Calculated properties

According to r²SCAN+D4, orthorhombic PbCsBr3 has a formation energy from the elements of -1.48 eV atom⁻¹. According to revTPSS, Hf3Ge2 in P4/mbm has a volume of 18.3 Å^3/atom. At the PBE+D3 level, BaV2O6·H2O in P212121 shows a volume of 13.7 Å^3/atom. In the lab, Mg2Si (Fm-3m) shows a formation enthalpy of -67 kJ/mol, or -0.23 eV/atom. According to optB86b-vdW, Mg2Si in Fm-3m has a formation energy from the elements of -0.18 eV atom⁻¹.